Simulation summary

Compound, Symmetry, System, lab value, Functional, Mean atomic volume [Å^3/atom]
SnSi2Ge3, Cm, Imm2 ordering, -, PBE, 24
Mo3ReS8, P-6m2, at 3 GPa, -, r²SCAN+D3(BJ)-ATM, 17
AgNaO4, P2/m, -, -, PBEsol, 12
Zr2TaN3, I4/mmm, -, -, PET-OMat-S (machine-learned potential), 12
SnO2, P3_221, -, SnO2 (P42/mnm): volume = 11.91 Å³/atom (diffraction), r²SCAN, 17
CrCdSTe, P3m1, -, -, PBEsol, 21
Sn2Si2Ge3C, Cm, +3% biaxial strain in the (100) plane, -, PBE, 23
NaH6SO6F, R3, -, -, SevenNet-0 (machine-learned potential), 8